Ca<sub>2</sub>Ti<sub>2</sub>SnO<sub>8</sub> (C2/m) | rigid-ion Morse (force field) | shear modulus (Hill average): 49.37 GPa | Young's modulus (Hill average): 130.9 GPa | Poisson's ratio (Hill average): 0.325 | longitudinal speed of sound in a polycrystal: 6.811 km/s | transverse speed of sound in a polycrystal: 3.465 km/s | elastic Debye temperature: 490.1 K
gadolinium iron garnet (Gd<sub>3</sub>Fe<sub>5</sub>O<sub>12</sub>) | r2SCAN | shear modulus (Hill average): 71.78 GPa | Young's modulus (Hill average): 188.0 GPa | elastic constant C11: 264.4 GPa | elastic constant C12: 114.5 GPa | elastic constant C44: 69.71 GPa | largest spin moment on one atom: 6.957 μB [measured: C11 = 273.1 GPa (garnet, 298 K), C12 = 125 GPa (garnet, 298 K), C44 = 74.1 GPa (ultrasonic velocities)]
SrMgAl<sub>3</sub> (I-4m2) | HISS | elastic constant C33: 116.4 GPa | elastic constant C44: 50.49 GPa | Poisson's ratio (Hill average): 0.184 | longitudinal speed of sound in a polycrystal: 6.267 km/s | transverse speed of sound in a polycrystal: 3.898 km/s | elastic Debye temperature: 446.6 K
Ga2Al2NP3 (P3m1) | PET-OMat-S (machine-learned potential) | elastic constant C44: 42.89 GPa | Poisson's ratio (Hill average): 0.273 | Vickers hardness (empirical estimate): 7.185 GPa | longitudinal speed of sound in a polycrystal: 6.669 km/s | transverse speed of sound in a polycrystal: 3.728 km/s | elastic Debye temperature: 469.6 K
infinite-layer LaNiO<sub>2</sub>, +1.6% uniaxial deformation along [001] | HSE06 | density of states within about 0.2 eV of the Fermi level: 0.067 states/eV per atom | spin polarisation near the Fermi level: 72.06 % | largest spin moment on one atom: 1.022 μB | energy relative to the unstrained cell: 2.571 meV/atom | uniaxial stress, positive in tension: 3.789 GPa
hcp Au (P6<sub>3</sub>/mmc) | r2SCAN | lowest optical phonon at the zone centre (negative if imaginary): 34.30 cm⁻¹
Mo<sub>2</sub>As<sub>3</sub> (C2/m) | MS-B86bl | density of states within about 0.2 eV of the Fermi level: 0.391 states/eV per atom
FeRh<sub>2</sub>Ga<sub>3</sub> (P4/mmm) | SCAN (remark: doubtful: it includes the strain energy of another functional's geometry) | energy of formation: -0.49 eV per atom